Benchmark for SrHfF6 (P21/c)

### Volume
| source | value | notes |
|---|---|---|
| r2SCAN | 16.01 Å³/atom | calculated |
| experiment | 15.94 Å³/atom | 293 K, diffraction |